{"compound": "C8H22N2O20", "space_group": "P-1", "method": "rVV10", "cell parameter a [Å]": 6.205, "b [Å]": 7.194, "cell parameter along the c axis [Å]": 10.46, "mass density [g cm⁻³]": 1.702, "average nearest-neighbour interatomic distance [Å]": 1.110, "minimum first-shell distance around C [Å]": 1.237, "expt.": "a = 6.237, b = 7.194, c = 10.475 Å (single crystal, 100 K, single-crystal X-ray diffraction, on the paper's own axes)"}
{"compound": "EuCo4P3", "space_group": "P4/mmm", "method": "DFT-PBEsol", "cell parameter a [Å]": 3.643, "cell parameter along the c axis [Å]": 7.962, "mass density [g cm⁻³]": 7.553, "average nearest-neighbour interatomic distance [Å]": 2.277, "minimum first-shell distance around Co [Å]": 2.166, "distance from cobalt to the furthest atom in its first coordination sphere [Å]": 2.228}
{"compound": "YbCo2Ga2", "space_group": "I4/mmm", "method": "DFT-r2SCAN", "remark": "doubtful", "cell parameter a [Å]": 4.018, "cell parameter along the c axis [Å]": 9.826}
{"compound": "FeCo3Au3", "space_group": "Cm", "method": "DFT-PBEsol", "cell parameter a [Å]": 11.18, "b [Å]": 2.742, "cell parameter along the c axis [Å]": 6.596, "mass density [g cm⁻³]": 14.40, "average nearest-neighbour interatomic distance [Å]": 2.489, "β angle of the conventional unit cell [deg]": 110.1}
{"compound": "In3PAsSb", "space_group": "Pm", "system": "+1% biaxial strain in the (001) plane", "method": "DFT-r2SCAN", "cell parameter a [Å]": 7.671, "b [Å]": 4.415, "cell parameter along the c axis [Å]": 10.66, "mass density [g cm⁻³]": 5.263, "average nearest-neighbour interatomic distance [Å]": 2.640, "minimum first-shell distance around As [Å]": 2.619}
{"compound": "Pb6S5Se", "space_group": "C2/m", "system": "-1.6% uniaxial strain along [100]", "method": "DFT-HSE06", "cell parameter a [Å]": 7.229, "b [Å]": 12.79, "cell parameter along the c axis [Å]": 7.396, "mass density [g cm⁻³]": 7.640, "average nearest-neighbour interatomic distance [Å]": 2.967, "minimum first-shell distance around Se [Å]": 3.043}
{"compound": "MnNi5Cu6", "space_group": "Immm", "system": "at 9 GPa", "method": "DFT-r2SCAN", "cell parameter a [Å]": 3.488, "b [Å]": 7.036, "cell parameter along the c axis [Å]": 10.47, "mass density [g cm⁻³]": 9.428, "average nearest-neighbour interatomic distance [Å]": 2.445, "minimum first-shell distance around Ni [Å]": 2.437}
{"compound": "Ba3SSe2", "space_group": "P-3m1", "system": "-1% biaxial strain in the (11-20) plane", "method": "DFT-HSE06", "cell parameter a [Å]": 4.607, "cell parameter along the c axis [Å]": 11.24, "mass density [g cm⁻³]": 4.795, "average nearest-neighbour interatomic distance [Å]": 3.232, "minimum first-shell distance around Se [Å]": 3.269, "distance from selenium to the furthest atom in its first coordination sphere [Å]": 3.296}
{"compound": "Fr2AsOF5", "space_group": "I4mm", "system": "at 4.5 GPa", "method": "DFT-HSE06", "cell parameter a [Å]": 6.070, "cell parameter along the c axis [Å]": 9.224, "mass density [g cm⁻³]": 6.174, "average nearest-neighbour interatomic distance [Å]": 2.047, "distance from arsenic to the furthest atom in its first coordination sphere [Å]": 1.799, "dilatation ΔV/V [%]": -16.73}
{"compound": "BaSnZrTiO6", "space_group": "P4mm", "method": "DFT-r2SCAN", "cell parameter a [Å]": 3.982, "cell parameter along the c axis [Å]": 8.845, "mass density [g cm⁻³]": 5.816, "average nearest-neighbour interatomic distance [Å]": 2.079, "minimum first-shell distance around Ti [Å]": 1.774, "distance from titanium to the furthest atom in its first coordination sphere [Å]": 2.158}
{"compound": "CoAs2O6", "space_group": "P-31m", "method": "DFT-r2SCAN", "cell parameter a [Å]": 4.791, "cell parameter along the c axis [Å]": 4.473, "mass density [g cm⁻³]": 5.692, "average nearest-neighbour interatomic distance [Å]": 1.867, "expt.": "a = 4.78, c = 4.5 Å (PbSb2O6 type)"}
{"compound": "rhombohedral LaAlO3", "space_group": "R-3c", "method": "DFT-HSE06", "cell parameter a [Å]": 5.358, "cell parameter along the c axis [Å]": 13.06, "mass density [g cm⁻³]": 6.560, "average nearest-neighbour interatomic distance [Å]": 2.019, "expt.": "a = 3.788 Å (pseudocubic, single crystal, pseudocubic cell), density = 6.51 g/cm³ (rhombohedral perovskite)"}
{"compound": "ZrAu4", "space_group": "I4/m", "system": "+1% biaxial strain in the (001) plane", "method": "DFT-r2SCAN", "cell parameter a [Å]": 6.695, "cell parameter along the c axis [Å]": 4.042, "mass density [g cm⁻³]": 16.11, "average nearest-neighbour interatomic distance [Å]": 2.875, "minimum first-shell distance around Au [Å]": 2.864, "distance from gold to the furthest atom in its first coordination sphere [Å]": 3.072}
{"compound": "C4H9PO4Se", "space_group": "Pc", "system": "at 2 GPa", "method": "HSE06+D3", "cell parameter a [Å]": 6.886, "b [Å]": 5.005, "cell parameter along the c axis [Å]": 13.11, "mass density [g cm⁻³]": 2.018, "average nearest-neighbour interatomic distance [Å]": 1.250, "minimum first-shell distance around Se [Å]": 1.927}
{"compound": "In6Al2Sb3As5", "space_group": "R3m", "system": "at 1 GPa", "method": "DFT-r2SCAN", "cell parameter a [Å]": 4.342, "cell parameter along the c axis [Å]": 85.25, "mass density [g cm⁻³]": 5.307, "average nearest-neighbour interatomic distance [Å]": 2.620, "minimum first-shell distance around In [Å]": 2.619, "distance from indium to the furthest atom in its first coordination sphere [Å]": 2.810}
{"compound": "BaTaSbO6", "space_group": "P312", "method": "DFT-r2SCAN", "cell parameter a [Å]": 5.370, "cell parameter along the c axis [Å]": 5.701, "mass density [g cm⁻³]": 6.253, "average nearest-neighbour interatomic distance [Å]": 2.075}